Computed values

crystal & space group & case & method & remark & theoretical smallest valence-to-conduction band gap at the same k-point [eV] & experimental value \\
\hline
RbCs$_{2}$Br$_{3}$ & P$\bar{3}$m1 & - & sX-LDA & - & 4.793 & - \\
ThBaRb$_{2}$Se$_{4}$ & P2/m & - & hybrid DFT (HSE06) & - & 2.761 & - \\
monoclinic TaBiBa$_{2}$O$_{6}$ & - & +2% axial strain in the [001] direction & HSEsol & - & 3.364 & TaBiBa2O6 (R-3): band gap 3.2 eV (film, 40 nm, optical absorption) \\
Si3GeSn2 & I-4m2 & +1% biaxial strain in the (001) plane & DFT (LDA) & doubtful: the gap is so narrow that the bands may be crossed or inverted & 0.135 & - \\
NaHTe & C2 & - & DFT-PBEsol & - & 2.338 & - \\
MgCs$_{2}$GeCl$_{6}$ & Fm$\bar{3}$m & at the lattice parameters of Cs$_{2}$CdGeCl$_{6}$ & hybrid DFT (HSE06) & - & 4.373 & - \\
cotunnite HfO2 & Pnma & -2.4% biaxial strain in the (001) plane & DFT (r2SCAN) & - & 3.921 & unstrained HfO2 (phase not stated): smallest direct gap 5.9 eV \\
BiCuSeO & P4/nmm & at 12 GPa & TASK & - & 1.696 & - \\
ZnHgBeS$_{3}$ & P3m1 & - & hybrid DFT (HSE06) & - & 1.839 & - \\
HgCd$_{3}$S$_{2}$Se$_{2}$ & R3m & +1.12% shear, axes [0001] and [11$\bar{2}$0] & TASK & - & 1.213 & - \\
alpha-GaTe & - & - & HSE06+D3(BJ) & - & 1.702 & band gap 1.8 eV (layered, 0 K) \\
r-BN & R3m & - & r²SCAN+rVV10 & - & 5.384 & BN (hexagonal (h-BN), P63/mmc): smallest direct gap 6.4 eV (film, 300 K, photocurrent spectroscopy) \\
CuAl2SbSe2 & I-4m2 & on the lattice of CuAl2AsSe2 & M05-2X & - & 3.684 & - \\
SnTiZn$_{2}$O$_{6}$ & R3 & - & r²SCAN+rVV10 & - & 3.224 & - \\
ordered Hf$_{0.75}$Zr$_{0.25}$O$_{2}$ & P$\bar{4}$m2 & under biaxial strain of -1.5% in the (100) plane & DFT (r2SCAN) & - & 4.877 & - \\
ordered Al$_{0.5}$In$_{0.5}$P & Pmn2$_{1}$ & - & evGW@r²SCAN & - & 2.566 & Al0.5In0.5P (alloy, F-43m): smallest direct gap 2.61 eV (film, 6e+17 carriers per cm³, p-type cladding layer in laser structure, photoreflectance) \\
WY$_{6}$O$_{12}$ & R$\bar{3}$ & under biaxial strain of +3% in the (11$\bar{2}$0) plane & HISS+SOC & - & 5.285 & - \\
GeBi$_{2}$Te$_{4}$ & R$\bar{3}$m & under uniaxial strain of -3.6% in the [1$\bar{1}$00] direction, other dimensions fixed & hybrid DFT (HSE06) & - & 0.869 & unstrained GeBi2Te4 (R-3m): band gap 0.23 eV \\
FrTl2TaO4 & I-42m & - & MS1 & - & 2.212 & - \\
1T-SnS$_{2}$ & - & +1.6% axial strain in the [11$\bar{2}$0] direction & r²SCAN+D3(BJ) & - & 2.212 & unstrained SnS2 (CdI2 type (C6), P-3m1): smallest direct gap 2.88 eV (direct transition, optical absorption) \\
AgZnInS3 & Cm & - & GW (G0W0@HSE06) & - & 1.868 & - \\
TlSnI3 & R-3 & - & HISS & - & 3.269 & - \\
TaIrGe & F-43m & -1% biaxial strain in the (110) plane & rSCAN & - & 1.881 & - \\
AuTlBr4 & C2/m & -0.75% biaxial strain in the (010) plane & hybrid DFT (HSE06) & - & 1.622 & - \\